First-principles data

We ran PET-MAD-S 1.6 (machine-learned potential) on L12 AgPt3 and found that its volume is 15.7 Å³ per atom. Experiment gives it a volume of 14.83 Å³/atom (diffraction).

We ran PBEsol on Sr2HfTiO6 in I4/m, #87 and found that its highest Gamma-point phonon wavenumber of the calculated cell is 822.5 1/cm.

We ran LDA on the (11-20) surface of MgY2C2 in P-6m2 (5.6 Å film) (remark: doubtful: it includes the strain energy of another functional's geometry) and found that its γ_surf is 1.43 J/m^2.

When CdCl2 in R-3m, #166 is calculated with PBEsol+D3, the computed lowest direct bandgap is 3.515 eV. Experimentally, it has a band gap of 6.4 eV (single crystal, near-normal-incidence reflectance).